According to r2SCAN0, Ba₂O₆ScTa (space group P4/mmm, #123) (+1.5% isotropic strain within the (110) plane) has a calculated smallest direct gap of 3.500 eV. In the lab, unstrained Ba2O6ScTa (Fm-3m) shows a band gap of 4.66 eV (powder, diffuse reflectance).
According to LDA, CdMgO₄Zn₂ (space group P3m1, #156) (ε_[11-20] = +2%, uniaxial) has an effective mass of electrons of 0.15 m_0.
At the LDA level, ordered InSb₀.₇₅P₀.₂₅ (space group P-43m, #215) (ε_[110] = -1.5%, uniaxial) shows a softest optical mode frequency at q = 0 (negative if unstable) of 40.06 1/cm.
At the LDA level, wurtzite BN (ε_[1-100] = +1.2%, uniaxial) shows a mh* (harmonic average over directions) of 0.695 m_0, a strain-induced change in total energy of 2.509 meV atom⁻¹ and a uniaxial stress (+ tensile, − compressive) of 11.41 GPa.
At the r²SCAN level, FeS₆Ta₃ (space group P6₃22, #182) (-1.5% uniaxial deformation along [0001], cell otherwise fixed) shows a total magnetic moment per atom of 0.09 Bohr magnetons per atom.
According to PET-OMat-S (machine-learned potential), AlGaIn₂Sb₄ (space group Cm, #8) has a ΘD (elastic) of 214.9 K.
According to LDA, LaY (space group P-6m2, #187) (at 4 GPa) has a cell parameter a of 3.443 angstrom, a lattice constant c of 5.584 angstrom, a density of 6.599 g/cm³, a mean nearest-neighbour (NN) spacing of 3.427 angstrom, a smallest first-neighbour distance of yttrium of 3.427 angstrom and a distance from Y to its farthest first-shell neighbor of 3.443 angstrom.
At the LDA level, ordered Cd₀.₅Zn₀.₅O (space group P-6m2, #187) (remark: doubtful) shows a mean density of states in a window of roughly ±0.2 eV centred on EF of 0.024 states/eV per atom.
According to PBE+U, Co₄La₈O₁₇ (space group C2, #5) has a cell parameter a of 11.20 angstrom, a unit-cell edge length b of 10.90 angstrom, a lattice constant c of 7.001 angstrom and a lattice angle β of the conventional cell of 114.1 °.
At the LDA level, Ni₂PdSi₃ (space group P4mm, #99) (ε_[100] = +1%, uniaxial) shows a cell volume per atom of 12.1 Å3/atom.
According to PBEsol, CdLi₂S₄Sn (space group Pmn2₁, #31) (+1.2% isotropic strain within the (001) plane) has an effective mass of electrons of 0.25 m_0.
At the HSE06@PBE level, InN₂Y (space group P4/nmm, #129) (ε_[110] = -1.6%, uniaxial) shows a calculated smallest direct gap of 1.776 eV.
According to LDA, LaYO3 (space group P3m1) has a cell volume per atom of 14.3 Å3/atom.
According to PBEsol, orthorhombic GeMgN₂ (space group Pna2₁, #33) (ε_[010] = +3%, uniaxial) has a cell parameter a of 5.431 angstrom, a unit-cell edge length b of 6.819 angstrom, a lattice constant c of 5.132 angstrom, a density of 4.366 g/cm³, a mean nearest-neighbour (NN) spacing of 1.920 angstrom and a smallest first-neighbour distance of germanium of 1.860 angstrom. In experiments on GeMgN2 (wurtzite-derived orthorhombic, Pna21), a = 5.494, b = 6.611, c = 5.166 Å (powder, on the paper's own axes). In experiments on unstrained GeMgN2 (Pna21), the density is 4.41 g/cm³ (X-ray density, X-ray powder diffraction).
According to PBE+U, CdMnS₂ (space group Cm, #8) (ε_[100] = +2.4%, uniaxial) has an effective mass of electrons of 0.20 m_0.
According to PBEsol, ordered W₀.₆Mo₀.₄ (space group C2/m, #12) (+1.6% isotropic strain within the (001) plane) has a mean density of states in a window of roughly ±0.2 eV centred on EF of 0.533 states/eV per atom, a strain-induced change in total energy of 13.13 meV atom⁻¹ and a direction-averaged in-plane stress σip (positive for tension) of 8.258 GPa.
According to PBE, MgCdZnO3 (space group Cm) (-3% biaxial strain in the (001) plane) has a cell parameter a of 11.90 angstrom, a unit-cell edge length b of 3.291 angstrom, a lattice constant c of 8.371 angstrom, a density of 5.199 g/cm³, a mean nearest-neighbour (NN) spacing of 2.015 angstrom and a smallest first-neighbour distance of zinc of 1.974 angstrom.
According to PBE, CdCr₅Tm (space group P6₃/mmc, #194) has an E_f of 0.33 eV/atom.
At the PBE0@PBE level, CdSe₃TeZn₃ (space group Pmm2, #25) ([010]–[100] shear strain: +1.8%) shows a calculated band gap Eg of 2.31 eV.
According to PBE, Cr₆IrPd (space group P-6m2, #187) has a mean density of states in a window of roughly ±0.2 eV centred on EF of 1.438 states/eV per atom.
According to PBEsol, AuMn (space group Pm-3m) (remark: not the ground state) has an E_f of 0.08 eV/atom.
At the PBEsol level, cobalt blue (Al₂CoO₄) (+1.2% isotropic strain within the (001) plane) shows a largest on-site spin moment of 2.315 μ_B, a strain-induced change in total energy of 2.214 meV atom⁻¹ and a direction-averaged in-plane stress σip (positive for tension) of 3.109 GPa. Experiment gives unstrained Al2CoO4 (spinel, Fd-3m) an ordered moment of 1.9 μB (for Co, 3 K, neutron powder diffraction).
At the LDA level, PtSSe (space group P3m1, #156) shows an E_f of -0.46 eV/atom.
At the PBEsol level, Al₆MoO₁₂ (space group R-3, #148) ([11-20]–[1-100] shear strain: +2.25%) (remark: doubtful) shows a mh* (harmonic average over directions) of 0.988 m_0.
At the r²SCAN level, LaB6 (space group Pm-3m) (on the lattice of YB6) shows a mean nearest-neighbour (NN) spacing of 1.827 angstrom and a mean bond length between the La site and its 24 nearest neighbours of 3.005 angstrom.
At the TPSS level, Cr₂Hf₂N₅Zr (space group R3m, #160) (+0.5% isotropic strain within the (0001) plane) shows a total magnetic moment per atom of 0.48 Bohr magnetons per atom.
According to r²SCAN, Sc2InAl3N6 (space group Cm) has an effective mass of electrons of 0.61 m_0.
According to PBE, ordered Sn₀.₅Si₀.₅O₂ (space group Cmmm, #65) has an incompressibility of 222 GPa.
At the MACE-MPA-0 (machine-learned potential) level, CoFe (space group Cm, #8) shows a cell volume per atom of 11.6 Å3/atom. Measurements on CoFe (Pm-3m) find a volume of 11.66 Å³/atom (diffraction).
At the LDA level, NaCl-type BaS shows a cell volume per atom of 31.0 Å3/atom. Measurements on it find a volume of 32.58 Å³/atom (diffraction).
At the PBEsol level, Te₅Tl₂ (space group I4/m, #87) shows a cell parameter a of 7.953 angstrom, a lattice constant c of 7.383 angstrom, a density of 7.445 g/cm³, a mean nearest-neighbour (NN) spacing of 2.911 angstrom, a smallest first-neighbour distance of thallium of 2.895 angstrom and a distance from Tl to its farthest first-shell neighbor of 2.895 angstrom.
According to PBEsol, ordered Sn₀.₅Ge₀.₅ (space group P6₃/mmc, #194) (at 4 GPa) has a mean density of states in a window of roughly ±0.2 eV centred on EF of 0.505 states/eV per atom and an enthalpy with the I-4m2 phase taken as zero of 57.02 meV atom⁻¹.